DFT results

Within r²SCAN+U, O'3-NaMnO2 is found to have a volume of 10.8 Å³/atom. In the lab, it shows a volume of 10.70 Å³/atom (diffraction).

Within r2SCAN, BaCaTi2O6 (space group Amm2) is found to have a volume of 12.7 Å³/atom.

NaInSe2 (space group I-42d) was studied in r²SCAN+rVV10, where its volume equals 29.4 Å³/atom. As measured, NaInSe2 (R-3m) has a volume of 23.79 Å³/atom (diffraction).

Within r2SCAN, KIr2B2 (space group I4/mmm) is found to have a volume of 18.2 Å³/atom.

TiWTc2 (space group Fm-3m) was studied in r2SCAN, where its volume equals 14.9 Å³/atom.

Mg3Al6Pb2C5 (space group P-3m1) (no spin) was studied in r²SCAN+rVV10, where its volume equals 14.4 Å³/atom.

Ni3CdSnS2 (space group R-3m) was studied in PBEsol, where its volume equals 15.5 Å³/atom.

Within r²SCAN+rVV10, La2SiICl (space group C2/m) is found to have a volume of 31.6 Å³/atom.

Within HSE06, Ba7HfSn6O21 (space group P4/mmm) is found to have a volume of 14.1 Å³/atom.

Within r²SCAN+rVV10, Cs2LiNbO4 (space group Cmc21) is found to have a volume of 19.8 Å³/atom.

Within r²SCAN+rVV10, GaO (space group Imm2) is found to have a volume of 15.1 Å³/atom.

Within r2SCAN, Rb2NaCuS2 (space group C2/c) is found to have a volume of 29.3 Å³/atom.

Within HSE06, GaAlP2N4 (space group P1) is found to have a volume of 13.1 Å³/atom.

Within r2SCAN, MgGa3 (space group Pm-3m) is found to have a volume of 17.8 Å³/atom.

Within r²SCAN+rVV10, HgW2S4 (space group P-6m2) is found to have a volume of 22.7 Å³/atom.

Na2InPb (space group Pmmm) was studied in PBEsol, where its volume equals 26.6 Å³/atom.

Within rev-vdW-DF2, PbSc2Br4Cl4 (space group P2) is found to have a volume of 30.0 Å³/atom.

Within r²SCAN+rVV10, CsGaS2-mC16 is found to have a volume of 30.2 Å³/atom. Measurements on it find a volume of 30.83 Å³/atom (diffraction).

Within r2SCAN, La3RuIr2Sn3 (space group P-62m) is found to have a volume of 23.1 Å³/atom.

ZrNiSiH (space group P3m1) was studied in r2SCAN, where its volume equals 11.9 Å³/atom.

Within r2SCAN, BaLaPt2Sb2 (space group P-3m1) is found to have a volume of 27.8 Å³/atom.

Within PBEsol, CaZrTa2N4 (space group P-3m1) is found to have a volume of 11.4 Å³/atom.

Within HSE06, Na2Al2O(BO3)2 (space group P-3m1) is found to have a volume of 14.3 Å³/atom. As measured, Na2Al2O(BO3)2 (P-31c) has a volume of 11.78 Å³/atom (diffraction).

Cd5Sb2Br4 (space group I-4) was studied in r²SCAN+rVV10, where its volume equals 32.3 Å³/atom.